Simulation summary

Ba2Sc2P2O (I4/mmm) was studied in r²SCAN-L, where its V/N equals 27.3 Å³/atom. InTe2 (P-3m1) was studied in MACE-MPA-0 (machine-learned potential), where its V/N equals 30.8 Å³/atom. Within r²SCAN, Mo5Ge3 (I4/mcm) (-0.75% uniaxial strain along [001]) is found to have a V/N of 15.0 Å³/atom. CdZn4Se3Te2 (Cm) (-0.8% biaxial strain in the (001) plane) was studied in r²SCAN, where its V/N equals 25.9 Å³/atom. Within SOGGA11, MgZr2Mo (P4/mmm) (remark: doubtful: it relaxed to a cell whose proportions differ from the given one's by over 8%) is found to have a V/N of 21.6 Å³/atom. MnNi2 (P2_1/m) (-1.5% uniaxial strain along [100]) was studied in GGA-PBEsol, where its V/N equals 10.7 Å³/atom. Within r²SCAN+D3(BJ), C10H8ClP3 (P-1) is found to have a V/N of 13.0 Å³/atom. Within LDA, hexagonal palladium silicide (-1.5% uniaxial strain along [11-20]) is found to have a V/N of 13.5 Å³/atom. Experiment gives unstrained Pd2Si (P-62m) a volume of 13.94 Å³/atom (diffraction). Sc3Sb2Te (C2/m) (Immm order) was studied in MACE-MPA-0 (machine-learned potential), where its V/N equals 25.7 Å³/atom. CaSb (P6_3/mmc) was studied in WC (remark: doubtful: the k-mesh, or the interpolation on it, may be too coarse), where its V/N equals 31.5 Å³/atom. Within MACE-MPA-0 (machine-learned potential), MnAu2Sn (Fm-3m) (+0.75% uniaxial strain along [111]) is found to have a V/N of 18.9 Å³/atom. CI4 (C2/c) (at 8 GPa) was studied in r²SCAN+D3(BJ)-ATM, where its V/N equals 27.1 Å³/atom. Pb3TaHf2O9 (P-3m1) was studied in r²SCAN, where its V/N equals 13.8 Å³/atom. Within LDA, Ni2Ag2In5Bi (P3m1) (at 0.5 GPa) is found to have a V/N of 20.0 Å³/atom. scandium bismuthide (Pm-3m) was studied in GGA-PBEsol, where its V/N equals 24.7 Å³/atom. Sc2OsCu (P4/mmm) was studied in HSEsol, where its V/N equals 16.7 Å³/atom.